HfZr2GeO8 (P-4m2) was studied in DFT-PBE, where its atomic volume equals 11.2 Å³/atom.
willemite-II Si3N4 (under uniaxial strain of +2% in the [111] direction) was studied in DFT (LDA), where its atomic volume equals 9.6 Å³/atom. Experiment gives unstrained Si3N4 (P63/m) a volume of 10.40 Å³/atom (295 K, diffraction).
GeSiCSn (Pmm2) was studied in DFT-PBE, where its atomic volume equals 18.7 Å³/atom.
Within DFT-PBEsol, ordered Hf0.25Ti0.75O2 (Cmmm) ((001)-plane biaxial strain: +1%) is found to have an atomic volume of 11.0 Å³/atom.
Within PET-MAD-S 1.6 (machine-learned potential), LiLaSb2 (P4/nmm) (-2.25% biaxial strain in the (001) plane) is found to have an atomic volume of 26.2 Å³/atom.
Within DFT (LDA), C54 TiSi2 (Fddd) (under uniaxial strain of -3% in the [001] direction) is found to have an atomic volume of 13.3 Å³/atom. Measurements on unstrained TiSi2 (Fddd) find a volume of 14.14 Å³/atom (diffraction).
PtNi3Ge2Si2 (Pm) was studied in DFT-r2SCAN, where its atomic volume equals 13.4 Å³/atom.
Within PBE+D4, ordered In0.5Ga0.5Te (R3m) is found to have an atomic volume of 32.4 Å³/atom.
Within DFT-PBE, antiperovskite MgCo3C is found to have an atomic volume of 10.7 Å³/atom.
Within DFT-PBEsol, Li2TaNbO6 (R3) ((0001)-plane biaxial strain: -2%) is found to have an atomic volume of 10.2 Å³/atom.
Within PET-OMat-S (machine-learned potential), MoCoCuAl6 (I4mm) is found to have an atomic volume of 16.6 Å³/atom.
rock-salt RbI (Fm-3m) was studied in DFT (LDA), where its atomic volume equals 44.8 Å³/atom. Experimentally, RbI (Fm-3m) has a volume of 49.21 Å³/atom (diffraction).